DFT results

DFT (r2SCAN) gives La₆N₅ in No. 12 a mean atomic volume of 20.4 Å³/atom.
Experiment gives BaSbF5 (Pbcm) a volume of 17.44 Å³/atom (diffraction). r²SCAN+rVV10 gives BaSbF5 in Pbcm a mean atomic volume of 16.9 Å³/atom.
DFT (r2SCAN) gives Na2Ba3Pd in Cmmm a mean atomic volume of 47.8 Å³/atom.
When Zn2GeO4 (R-3) is measured, the volume is 13.41 Å³/atom (diffraction). r²SCAN+U predicts that Zn2GeO4 in Imma has a mean atomic volume of 10.4 Å³/atom.